{"formula": "PS2", "sg": "P21", "xc": "phonons at Γ and the response to a field (r2SCAN+rVV10)", "DC dielectric constant specified in the AMSET settings": 7.3, "effective PO phonon energy ħω_PO [meV]": 26}
{"formula": "Sc2Ni4Ga3", "sg": "Cmce", "case": "(101) surface, no spin", "xc": "r2SCAN meta-GGA", "surface energy γ [J/m²]": 1.5}
{"formula": "cubic antiperovskite Ca3SbN", "case": "(210) slab", "xc": "r2SCAN meta-GGA", "surface energy γ [J/m²]": 1.1}
{"formula": "AgSnF6", "sg": "P-1, #2", "xc": "HSE06 hybrid DFT", "theoretical band gap [eV]": 2.9}
{"formula": "LaCuZn", "sg": "Imma, #74", "xc": "r2SCAN meta-GGA", "density [g/cm3]": 7.56, "decomposition energy (negative if stable) [meV per atom]": 116, "cohesive energy of the solid [eV/atom]": 3.28, "N(EF) [per eV per atom]": 0.91}
{"formula": "Mg2CdTeSe2", "sg": "Cmc21, #36", "xc": "strained cells' levels (r2SCAN, without spin-orbit coupling)", "hole deformation potential [eV]": 1.6}
{"formula": "LiNbN2", "sg": "Pnma, #62", "xc": "HSE06 hybrid DFT", "theoretical smallest direct band-gap energy Eg,dir [eV]": 2.54, "density [g/cm3]": 4.53, "decomposition energy (negative if stable) [meV per atom]": -30}
{"formula": "Ti4GeSi7", "sg": "I212121, #24", "xc": "r2SCAN meta-GGA", "r2SCAN plasma frequency [eV]": 4.84, "r2SCAN resistivity of a square wire of width 8 nm at 300 K [μΩ·cm]": 26.3, "electrical resistivity due to phonon scattering at 77 K, calculated with Ziman's formula and the r2SCAN functional [μΩ·cm]": 1.04, "Drude mean free time of electrons at 300 K from the r2SCAN functional [fs]": 14.9, "temperature coefficient of resistivity (TCR) due to electron-phonon scattering at 300 K [% per K]": 0.416, "r2SCAN electrical resistivity anisotropy ratio (max/min)": 1.11}
{"formula": "Ba3Pd4As4", "sg": "C2/m, #12", "xc": "phonons alone in r2SCAN, at 300 K", "r2SCAN electron mean free path at 300 K, including any spin-orbit correction [nm]": 2.8, "resistivity due to electron-phonon scattering at 300 K [μΩ·cm]": 99.69}
{"formula": "Ga3SiCN3", "sg": "Pm, #6", "xc": "r2SCAN+rVV10", "wavenumber of the lowest optical phonon at the Γ point [1/cm]": 147, "highest Γ-point phonon frequency including LO–TO splitting [1/cm]": 901, "average frequency of the IR-active modes [1/cm]": 547}
{"formula": "Fe5Ga3", "sg": "I4/mmm", "xc": "r2SCAN meta-GGA", "cell volume per atom [Å³ per atom]": 13}
{"formula": "Nd2CoN3", "sg": "Immm", "xc": "r2SCAN meta-GGA", "remark": "4f moments left out", "highest magnetic moment on any atom [μB]": 1.48, "saturation magnetic polarisation Js [T]": 0.29, "unsigned degree of spin polarisation at EF [%]": 71, "energy advantage of parallel spin alignment over the best alternative arrangement [meV per magnetic atom]": 10}
{"formula": "Mg2VN3", "sg": "Cmc21, #36", "xc": "Kwant, on bands from HSE06 with spin-orbit coupling", "remark": "or less, for an indirect gap, without phonons", "reverse tunneling current at VR = 0.3 V [log₁₀ of A/cm²]": -6}
{"formula": "α-boron oxide", "sg": "P3121, #152", "xc": "a photodiode's simulation (drift-diffusion, with HSE06's gap and AMSET on r2SCAN's bands)", "remark": "for evenly absorbed light, since the calculation absorbs none", "photodiode cut-off frequency [GHz]": 0.54, "saturation photocurrent density [A/cm²]": 96.9}
{"formula": "Ni11NbO8(BO3)4", "sg": "C2/c, #15", "xc": "r2SCAN+U", "incompressibility [GPa]": 186}
{"formula": "wurtsalt ZnZrN2", "xc": "r2SCAN meta-GGA", "a-axis lattice thermal conductivity at 300 K (r2SCAN, phonon BTE) [W m-1 K-1]": 8.24, "phonon thermal conductivity along b at 300 K from r²SCAN Boltzmann transport calculations [W m-1 K-1]": 8.24, "lattice thermal conductivity along the c axis at 300 K (BTE, r2SCAN) [W m-1 K-1]": 7.34, "phonon mean free path at 50% cumulative lattice thermal conductivity at 300 K (BTE, r2SCAN) [nm]": 21.0, "average lattice thermal conductivity κL at 300 K without isotope scattering (Boltzmann transport equation, r2SCAN) [W m-1 K-1]": 8.12, "relative weight of four-phonon processes in the scattering of heat-conducting phonons at 300 K (r2SCAN Boltzmann transport) [%]": 10.0}
{"formula": "In2SnTe", "sg": "I-42d, #122", "xc": "HSEsol", "theoretical smallest direct band-gap energy Eg,dir [eV]": 0.36, "bandgap calculated with spin–orbit coupling (SOC) [eV]": 0.15, "density [g/cm3]": 5.62, "decomposition energy (negative if stable) [meV per atom]": 22}
{"formula": "Fe13Ge2", "sg": "C2/m, #12", "case": "(60-1) slab", "xc": "r2SCAN meta-GGA", "WF [eV]": 4.7}
{"formula": "CaPd4Ge2", "sg": "P42/mnm, #136", "xc": "r2SCAN with the coupling to phonons", "r2SCAN electronic specific heat coefficient γ, including any spin-orbit correction [mJ/(mol K²)]": 13.30}
{"formula": "Ba3LaO4", "sg": "R-3m, #166", "xc": "r2SCAN+rVV10", "elastic shear modulus [GPa]": 44, "modulus of elasticity [GPa]": 115}
{"formula": "SnP2S6", "sg": "R3, #146", "case": "temperature: 300", "xc": "HSE06+D3", "κL along c at 300 K (HSE06, phonon BTE) [W m-1 K-1]": 1.75}
{"formula": "cubic perovskite calcium titanate", "xc": "HSE06 hybrid DFT", "theoretical band gap [eV]": 3.4, "experiment": "CaTiO3 (Pnma): band gap 3.3 eV (powder, diffuse reflectance)"}
{"formula": "Sc3AsTe3", "sg": "P21/m, #11", "case": "temperature: 300", "xc": "r2SCAN meta-GGA", "remark": "without scattering by electrons", "largest eigenvalue of κ_lat (r2SCAN, phonon BTE, T = 300 K) [W m-1 K-1]": 5.10, "average lattice thermal conductivity κL at 300 K without isotope scattering (Boltzmann transport equation, r2SCAN) [W m-1 K-1]": 3.48, "a-axis lattice thermal conductivity at 300 K (r2SCAN, phonon BTE) [W m-1 K-1]": 2.92, "phonon thermal conductivity along b at 300 K from r²SCAN Boltzmann transport calculations [W m-1 K-1]": 5.10, "lattice thermal conductivity along the c axis at 300 K (BTE, r2SCAN) [W m-1 K-1]": 2.09}
{"formula": "BaZn2Si2O7", "sg": "Cmcm, #63", "xc": "r2SCAN meta-GGA", "elastic shear modulus [GPa]": 30, "modulus of elasticity [GPa]": 81}